Eu-Rh compound Eu₅Rh₂ (C2/c, #15); r²SCAN+rVV10; bulk modulus K 38 GPa
stannite Cu2HgSnSe4 (I-42m); HSE06; calculated minimum direct band gap 0.35 eV; calculated E_gap with SO coupling 0.28 eV; volumetric mass density 6.35 g/cm^3; decomposition energy ΔEd (compound minus competing phases) -17 meV/atom [experiment: band gap = 0.17 eV (tetragonal), band gap = 0.17 eV (stannite, 300 K, direct), density = 6.47 g/cm³ (tetragonal, experimental density)]
Y₄Ir₂NCl (R-3m, #166), no spin; r²SCAN+D4; volume 21.2 Å³/atom
strontium manganese titanium oxide (Sr₃MnTiO₇) (I4mm, #107); r²SCAN+U; bulk modulus K 153 GPa
Nb-Ni-Ga compound Nb₃Ni₃Ga₂ (Cmcm, #63), (112) facet, no spin; r²SCAN; specific surface energy 2.20 J/m2
Sc₄Si₂N (001) surface (I4/mmm, #139); the study of adsorption in BEEF-vdW (on RPBE's structures); BEEF-vdW ensemble uncertainty in the O adsorption energy 0.53 eV
zinc blende BP; evGW0 from r²SCAN; lowest direct quasiparticle bandgap at the evGW₀ level 4.61 eV [experiment: BP (F-43m): smallest direct gap = 4.25 eV (film, photo- and electroreflectance)]
AuAsI (P-1, #2), neutral I vacancy, I-rich; r²SCAN+rVV10; E_form 1.94 eV
Ti-Bi compound Ti₇Bi (I4/mmm, #139); r²SCAN+rVV10; highest magnetic moment on any atom 1.20 μB; μ0M 0.00 T; magnitude of the spin polarization at the Fermi level 0.00 %; energy gain of the FM state over the most stable alternative spin configuration -54 meV per magnetic atom
P2Se3 (P21/c); HSE06; calculated minimum direct band gap 2.63 eV; calculated E_gap with SO coupling 2.47 eV
cerium rhodium indium antimonide (CeRhIn₄Sb) (P4/mmm, #123), neutral Sb vacancy; r²SCAN+rVV10; change in net magnetic moment per vacancy 0.00 μB
magnesium mercury sulfide (Mg₂HgS₃) (Cmc2₁, #36); r²SCAN+rVV10; modulus of elasticity in shear 18 GPa; E 49 GPa
β-NdIr₂Si₂; r²SCAN; modulus of elasticity in shear 73 GPa; E 194 GPa
rubidium erbium zinc selenide (RbErZnSe₃) (Cmcm, #63), Se-site As; the study of a defect (r²SCAN+rVV10, against HSE06's band edges, with one trapped carrier's self-interaction removed); defect formation energy (DFE) with EF at the center of the band gap, under defect-favoring growth conditions 0.36 eV
calcium bismuth telluride (CaBi₂Te₄) (R-3m, #166); r²SCAN+rVV10; formation energy from the elements -0.72 eV/atom
t-HfO₂; HSE06; calculated minimum direct band gap 6.43 eV; calculated E_gap with SO coupling 6.35 eV [experiment: HfO2 (monoclinic, P21/c): smallest direct gap = 5.61 eV (powder, 300 K, diffuse reflectance); HfO2 (phase not stated): band gap = 6.07 eV]
Ba₂GeP₂ (P2₁/c, #14); HSE06; calculated minimum direct band gap 1.19 eV; calculated E_gap with SO coupling 0.94 eV
Na2Ca3Al2F14 (I213); HSE06; calculated minimum direct band gap 9.73 eV
lead hafnium titanium oxide (Pb₁₆HfTi₁₅O₄₈) (Fm-3m, #225); r²SCANh; calculated band-gap energy 2.63 eV
AlTaO4 (C2/m), (001) surface; r²SCAN+rVV10; electron affinity at the semilocal level 2.91 eV; depth of the valence band maximum below the vacuum level in semilocal DFT 7.58 eV
uranium zirconium nitride (UZr₂N₃) (P-3m1, #164); r²SCAN (remark: the magnetic order is undecided); magnetic moment per atom 0.33 μ_B/atom
Sc-Tc-Ga compound Sc₄TcGa (F-43m, #216); r²SCAN; volume 20.4 Å³/atom
Ho-Ir-Ga compound Ho₂IrGa₃ (Cm, #8); r²SCAN (remark: 4f moments left out); magnetic moment per atom 0.00 μ_B/atom
zirconium rhodium hydride (Zr₂Rh₆H) (Fm-3m, #225); r²SCAN; formation energy from the elements -0.71 eV/atom
AuHf7O16 (P1); r²SCAN; bulk modulus K 210 GPa
Ta₃AlC₂ MAX phase (10-10) surface; r²SCAN; specific surface energy 2.28 J/m2
niobium iron boride (NbFeB) (P-62m, #189); r²SCAN; E_form of the lowest-energy stoichiometric antisite pair 3.15 eV
Li₄AlTiSi₂O₈(PO₄) (Cc, #9); r²SCAN; magnetic moment per atom 0.00 μ_B/atom
potassium tin oxide (K₂Sn₃O₇) (Pnma, #62); HSE06; calculated band-gap energy 3.58 eV
delafossite AgCoO₂ (R-3m, #166), no spin; r²SCAN; volumetric mass density 7.59 g/cm^3; cohesive energy 4.32 eV/atom
Sr-Au-In compound SrAu₂In₂ (Pnma, #62), neutral Au vacancy, Au-rich; r²SCAN; E_form 1.00 eV
rubidium vanadium oxide (RbVO₃) (Pbcm, #57); G₀W₀@r²SCAN (with r²SCAN's spin-orbit coupling added); calculated Eg^dir (G0W0+SOC) 5.68 eV; calculated minimum direct gap minus fundamental gap from G0W0 with spin-orbit coupling 0.04 eV